Calculated properties

r2SCAN+U gives RbNiCrF6 [F-43m] a largest atomic magnetic moment of 2.46 Bohr magnetons, a spontaneous magnetization of 0.47 T and an energetic preference for ferromagnetism over the lowest-lying alternative ordering of 12 meV per magnetic atom.
r2SCAN+rVV10 gives Cs2Mn7As4Te2 [Cmm2] an atomic volume of 25.8 Å³ per atom.
GGA-PBE gives La2ScAlO6 [I4/m] a crystallographic density D_x of 6.04 g cm⁻³, an energy relative to the most stable decomposition products of 27 meV/atom and a cohesive energy (E_coh) of 6.84 eV per atom.
As measured, TeSeO4 (P1) has a volume of 15.14 Å³/atom (diffraction). GGA-PBE gives TeSeO4 [Ima2] an atomic volume of 16.9 Å³ per atom.
HSE06 hybrid DFT gives Ag2S3O10 [C2] a calculated bandgap of 4.60 eV.
r2SCAN+rVV10 gives Cs2Tl5SbF10 [P1] a calculated direct gap E_g^dir of 3.46 eV.
r2SCAN+rVV10 predicts that CeBiNSe2 [P4/nmm] has a formation energy of -1.16 eV per atom.
optB86b-vdW predicts that Ho2NBr3 [C2/m] (remark: 4f moments left out) has a net magnetization of 0.00 μB per atom.
r2SCAN meta-GGA predicts that Ti4CoC3 [P63/mmc] has a largest atomic magnetic moment of 1.40 Bohr magnetons, a spontaneous magnetization of 0.10 T, an absolute spin polarisation at the Fermi level of 17 % and an energetic preference for ferromagnetism over the lowest-lying alternative ordering of 7 meV per magnetic atom.
r2SCAN meta-GGA predicts that Sr2Ni3 [P-3m1] has a formation energy of -0.05 eV per atom.
HSE06 hybrid DFT gives BaZnOTe [P63mc] an atomic volume of 26.1 Å³ per atom.
r2SCAN+U predicts that Na2AlMoF6 [I4/mmm] has a formation energy of -2.73 eV per atom.
an optimally tuned hybrid (PBE-based, with a spin-orbit correction) gives BaZn(CO3)2 [P212121] a calculated smallest vertical gap minus fundamental gap at the optimally tuned hybrid level of 0.07 eV.
r2SCAN meta-GGA predicts that V3O7 [P63/m] has a largest atomic magnetic moment of 0.27 Bohr magnetons, a spontaneous magnetization of 0.08 T, an absolute spin polarisation at the Fermi level of 100 % and an energetic preference for ferromagnetism over the lowest-lying alternative ordering of 0.0 meV per magnetic atom.
r2SCAN+U predicts that MoF3 [R-3c] has a formation energy of -2.79 eV per atom.
GGA-PBE gives La3Nb2N6 [I4/mmm] a bulk modulus B of 155 GPa.